First-principles data

* TaNb2P3 (space group P2/m): r²SCAN+rVV10 mean density of states in a window of roughly ±0.4 eV centred on EF 0.624 states/eV per atom
* Cu4GeSiO8 (space group I-4): r²SCAN mean density of states in a window of roughly ±0.4 eV centred on EF 0.377 states/eV per atom, electron spin polarization in an energy window around EF -89.80 %, largest single-site spin moment (m_max) 0.665 μB
* α-quartz SiO2 (space group P3221), +2% uniaxial strain along [1-100]: HSE06 calculated energy band gap 7.43 eV [measured: unstrained SiO2 (quartz, P3121): band gap 9.0 eV (approximate)]
* LaNbO4 (space group I41/a), at 6 GPa: GGA-PBE calculated smallest direct gap 4.274 eV [measured: LaNbO4 (monoclinic fergusonite, C2/c) at ambient pressure: band gap 4.35 eV (powder, UV-vis diffuse reflectance)]